First-principles data

Crystal & Symmetry & Case & measured & Functional & Remark & Result \\
\hline
CrPt6Cu & Fm-3m & at 2 GPa & - & PBEsol & - & lattice constant a 7.674 Å; density 18.90 g/cm³; mean distance to the nearest neighbour 2.713 Å; shortest distance from Cr to its first shell of neighbours 2.713 Å; longest distance from Cr to its first shell of neighbours 2.713 Å; change in volume -0.752 % \\
Hg1 S4 Zn3 & P3m1 & biaxially strained by +2% in the (0001) plane, cell otherwise fixed & - & r2SCAN & - & lowest optical phonon at the zone centre (negative if imaginary) 30.51 cm⁻¹ \\
Au1 In3 P2 Te2 & P-4m2 & - & - & CAM-B3LYP & - & calculated band gap 2.68 eV \\
Au2 P4 Pb3 Zn2 & P-3m1 & - & - & OFR2 & - & density of states within about 0.4 eV of the Fermi level 0.197 states/eV per atom \\
I1 Li1 & P63/mmc & - & I1 Li1 (Fm-3m): Poisson's ratio = 0.264 (single crystal, 300 K), longitudinal speed of sound = 2.846 km/s (isotropic speed); I1 Li1 (NaCl structure, Fm-3m): shear modulus = 10.89 GPa (polycrystal, 298 K, Voigt-Reuss-Hill average of single-crystal constants, from single-crystal elastic constants), Young's modulus = 27.45 GPa (polycrystal, 298 K, Voigt-Reuss-Hill average of single-crystal constants, from single-crystal elastic constants), transverse speed of sound = 1.609 km/s (polycrystal, derived from elastic constants and density, VRH average) & rev-vdW-DF2 & - & shear modulus (Hill average) 12.91 GPa; Young's modulus (Hill average) 32.49 GPa; Poisson's ratio (Hill average) 0.258; longitudinal speed of sound in a polycrystal 3.060 km/s; transverse speed of sound in a polycrystal 1.748 km/s \\
SrFe2ZrO6 & P4/mmm & - & - & SevenNet-0 (machine-learned potential) & without LO-TO splitting & top optical phonon 728 cm-1 \\
BaPtN & P42/mmc & - & - & BEEF-vdW & - & volume 21.6 Å³/atom \\
PbSnMgTe3 & C2/c & C2 order with 71% unlike pairs & - & r2SCAN & doubtful: a label or description may not fit the structure that was computed & energy of formation -0.56 eV/atom \\
CdInSbTe & R3m & - & - & LDA & - & energy of formation -0.16 eV/atom \\
La2NiSb & Pnma & - & - & HSE12 & - & density of states within about 0.4 eV of the Fermi level 0.543 states/eV per atom \\
Al1 As1 In3 N3 & Pm & - & - & PET-OMat-S+D3(BJ) (machine-learned potential) & - & volume 17.0 Å³/atom \\
In1 La4 Sn3 Zn4 & Pm & - & - & HSE06 & - & density of states within about 0.4 eV of the Fermi level 0.460 states/eV per atom \\